| Formula | Space group | System | Method | Remark | Result | expt. |
|---|---|---|---|---|---|---|
| rock-salt CdS | Fm-3m | Fe substituting for Cd, 1 in 27 | hybrid DFT (HSE06) | doubtful: the step to a band edge, which was taken from another method's bands, may not hold here | calculated widest band gap in the vicinity of the Fermi level 1.704 eV | undoped CdS (hexagonal, P63mc): band gap = 2.42 eV |
| InGa2AlSb4 | P-4m2 | Cd substituting for In, 1 in 4 | DFT (r2SCAN) | - | calculated widest band gap in the vicinity of the Fermi level 0.392 eV; calculated energy of the lowest unoccupied state relative to the highest occupied state 0.000 eV | - |
| La4NS3Cl3 | P63mc | Si substituting for N, 1 in 4 | hybrid DFT (HSE06) | - | calculated widest band gap in the vicinity of the Fermi level 1.402 eV; calculated energy of the lowest unoccupied state relative to the highest occupied state 0.475 eV; net μ_spin per cell 1 μB; largest atomic spin magnetic moment 0.215 μB | - |
| KAgCdSe2 | P-1 | Bi-on-Se substitution (BiSe), substitution level 1/12 | ωB97X | doubtful | calculated widest band gap in the vicinity of the Fermi level 4.988 eV | - |
| La2CuSbS5 | Ima2 | P substituting for Sb, 1 in 4 | DFT-PBEsol | doubtful: it relaxed to a cell whose proportions differ from the given one's by over 8% | calculated widest band gap in the vicinity of the Fermi level 1.336 eV; calculated energy of the lowest unoccupied state relative to the highest occupied state 1.336 eV | undoped La2CuSbS5 (Ima2): band gap = 2.06 eV |
| LiAgBi2Se4 | P2/m | neutral Ag-on-Li antisite defect (AgLi), calculated in a cell of 32 atoms | hybrid DFT (HSE06) | - | calculated widest band gap in the vicinity of the Fermi level 0.855 eV; calculated energy of the lowest unoccupied state relative to the highest occupied state 0.855 eV | - |
| SrMnCr2O8 | P-3 | - | CAM-B3LYP | not the ground state | calculated widest band gap in the vicinity of the Fermi level 5.262 eV; calculated energy of the lowest unoccupied state relative to the highest occupied state 5.262 eV; largest atomic spin magnetic moment 4.255 μB | - |
| Sn2PtS4Se2 | - | two-dimensional crystal | hybrid DFT (HSE06) | - | calculated widest band gap in the vicinity of the Fermi level 1.956 eV; calculated energy of the lowest unoccupied state relative to the highest occupied state 1.956 eV | - |